DFT results

1. Ge1 Pb5 Sn2 (space group No. 35), +3% biaxial strain parallel to (001): PET-OMAD-S (machine-learned potential) energy relative to the unstrained cell 6.380 meV/atom, mean in-plane stress, positive in tension 0.890 GPa
2. ordered MoS$_{1.75}$Se$_{0.25}$ (space group No. 8): GFN1-xTB (tight binding) (remark: doubtful: it relaxed to a cell whose proportions differ from the given one's by over 8%) electron effective mass 0.81 electron masses
3. Ag1 Br4 Cu2 Li1 (space group No. 23), using the KLiCu$_2$Br$_4$ cell parameters: PBEsol lowest optical phonon at the zone centre (negative if imaginary) -25.10 cm⁻¹
4. Ir1 V1 (space group No. 12): vdW-DF3-opt2 density of states within about 0.4 eV of the Fermi level 1.094 states/eV per atom
5. B1 Ga4 Sb5 (space group No. 44): HSE06 theoretical band gap 0.7 eV
6. V2MoN3 (space group R32): PET-MAD-S 1.6 (machine-learned potential) elastic constant C44 224.1 GPa, Poisson's ratio (Hill average) 0.195, longitudinal speed of sound in a polycrystal 8.977 km/s, transverse speed of sound in a polycrystal 5.526 km/s, elastic Debye temperature 871.0 K
7. C3 N1 Ru4 Ti4 (space group No. 107): r2SCAN (remark: without LO-TO splitting) highest zone-center phonon 689 cm⁻¹
8. As6 B1 Ga3 In2 (space group No. 25): HSE06 formation energy -0.2 eV per atom
9. Sr2SH2 (space group P-3m1): PET-OMAD-S (machine-learned potential) (remark: without LO-TO splitting) highest zone-center phonon 856 cm⁻¹
10. Al3 Cu2 Sr1 (space group No. 191): PBEsol elastic constant C33 176.1 GPa, elastic constant C44 67.76 GPa, Drude plasma energy (mean over directions) 5.298 eV, Drude plasma energy (in the basal plane) 5.224 eV, Drude plasma energy (along c) 5.444 eV, resistivity times mean free path, ρλ (mean over directions) 14.77 10⁻¹⁶ Ω m²
11. Pb2SeTe (space group Pmm2), +1.6% uniaxial strain along [010]: r2SCAN theoretical band gap 0.7 eV; vs experiment: unstrained PbSe0.5Te0.5 (alloy, Fm-3m): band gap = 0.3 eV (300 K, optical gap)
12. Co5 Mn1 Pt2 (space group No. 139): optB86b-vdW volume 12 Å³ per atom